GaAlBAs3 [Imm2], (100) surface, 9.4 Å film | HSE06 | calculated band gap Eg: 0.51 eV
BeCdSe2 [No. 115], neutral vacancy on the selenium sublattice (VSe), 32-atom cell, from the pure elements | PET-MAD-S 1.6 (machine-learned potential) | formation enthalpy: 2.74 eV
Y3Zn2Al7 [No. 166], neutral vacancy on the yttrium sublattice (VY) (20-fold site), 48-atom cell | HSE06 | N(E) within ~0.4 eV of EF: 0.250 states/eV per atom
Ca5Mg [No. 189], neutral vacancy on the calcium sublattice (VCa) (next to 10 Ca and 2 Mg), 36-atom cell | TPSS | N(E) within ~0.4 eV of EF: 1.133 states/eV per atom
Cu2GeS3 [No. 44], copper-site sodium (NaCu), 25% Na | PBEsol+D3(BJ) | N(E) within ~0.4 eV of EF: 0.135 states/eV per atom
Ag2Cu2In [R-3m], (11-20) surface, 10.1 Å film | PBEsol | N(E) within ~0.2 eV of EF: 0.366 states/eV per atom
A15 Ta3Au [Pm-3n], Co substituting for Au, 1 in 8 | MACE-MPA-0 (machine-learned potential) | energy of substitution: 0.11 eV
Co3Ag2Al [No. 12], (100) surface, 12.2 Å film | r²SCAN | work function: 4.04 eV
B1 CdSe, cadmium-site gold (AuCd), 1 in 16 | r²SCAN (remark: doubtful: a label or description may not fit the structure that was computed) | mean dopant-site bond length (CN = 6): 2.781 Å
In4GaP4As [No. 44] | PBEsol (remark: without LO-TO splitting) | highest optical phonon frequency at Γ: 336 cm⁻¹
RuRh2 [No. 139], (001) surface, 17.0 Å film | r²SCAN | E_surf: 2.53 J/m²
Ba2Pt3 [No. 64], (110) surface, 7.3 Å film | PET-OMAD-S (machine-learned potential) | E_surf: 0.92 J/m²
Ti3MoGa2 [No. 123], (110) surface, 4.5 Å film | HSEsol | calculated band gap Eg: 0.00 eV
ScPdGa [No. 189], (10-10) surface, 12.6 Å film | TASK | N(E) within ~0.2 eV of EF: 0.489 states/eV per atom
MgScZr2C [P4/mmm], Mn substituting for Mg, 1 in 8 | r²SCAN | N(E) within ~0.4 eV of EF: 0.599 states/eV per atom | spin polarisation near the Fermi level: -2.91 % | cell spin magnetic moment: 3.707 μB | maximum local spin moment: 4.437 μB
ScZr2Ni2 [No. 127], (100) surface, 14.5 Å film | HSE06 | calculated band gap Eg: 0.00 eV
Ga5Al2As7 [I-4m2], neutral Al vacancy, 28-atom cell | PBEsol | mean radial shift ⟨Δr⟩ of the defect's first neighbours (negative if inward): -0.206 Å | maximum atomic displacement in the host lattice: 0.224 Å
BeCdZnTe3 [No. 156], (11-20) surface, 8.5 Å film | r²SCAN | calculated band gap Eg: 2.34 eV
Cs2PbCrCl6 [No. 87] | MS-PBEl | N(E) within ~0.4 eV of EF: 0.202 states/eV per atom | spin polarisation near the Fermi level: 100 % | maximum local spin moment: 3.649 μB
RuIrCo [No. 107], neutral cobalt-on-ruthenium antisite (CoRu), 27-atom cell | r²SCAN | N(E) within ~0.4 eV of EF: 1.077 states/eV per atom | spin polarisation near the Fermi level: -14.84 % | maximum local spin moment: 2.030 μB
Ba3Ti2MoO9 [No. 164], neutral vacancy on the barium sublattice (VBa) (site 1 of 2), 30-atom cell, from the pure elements | r²SCAN | formation enthalpy: 5.01 eV
Mg4Co [No. 87], neutral magnesium interstitial (Mg_i), 60-atom cell, Co-rich | PBEsol (remark: doubtful: the cells may be in different spin or electronic states, so their differences needn't come from the stated change) | formation enthalpy: 1.45 eV
InBi2Te4 [No. 166], neutral vacancy on the tellurium sublattice (VTe) (3-fold site), 28-atom cell | rVV10 | N(E) within ~0.4 eV of EF: 0.372 states/eV per atom
VMo2CrN4 [P-6m2] | mBEEF (remark: doubtful: it includes the strain energy of another functional's geometry) | heat of formation: -0.55 eV/atom
Sr2Ca2In2N [I41/amd], (110) surface, 3.6 Å film | HSE06 | calculated band gap Eg: 0.00 eV
PdGeTe [P213], neutral Pd vacancy, 24-atom cell | PBEsol | N(E) within ~0.4 eV of EF: 0.355 states/eV per atom
YPd2Al [No. 194], neutral yttrium-on-aluminum antisite (YAl), 32-atom cell | AM05 | N(E) within ~0.4 eV of EF: 0.546 states/eV per atom
GaGeSb [No. 166], neutral interstitial hydrogen (H_i), 24-atom cell | r²SCAN | N(E) within ~0.4 eV of EF: 0.169 states/eV per atom
Ag2TeI4 [No. 87], (100) surface, 12.0 Å film | HSEsol | calculated Eg (direct): 1.894 eV
CdIn2O4 [No. 141], cadmium-site sodium (NaCd), 1 in 4 | DD-r²SCANH | calculated largest eigenvalue gap in the neighborhood of the Fermi level: 2.410 eV | calculated energy separation between the highest filled and lowest empty states: 0.000 eV | cell spin magnetic moment: 1 μB | maximum local spin moment: 0.166 μB
Ga7Te10 [No. 155] | r²SCAN | cell length a: 14.59 Å | c: 18.03 Å [expt.: a = 14.323, c = 17.855 Å (diffraction)]
Cu5Al4 [I4/mmm] | PET-MAD-S 1.6 (machine-learned potential) | atomic volume: 13.0 Å3/atom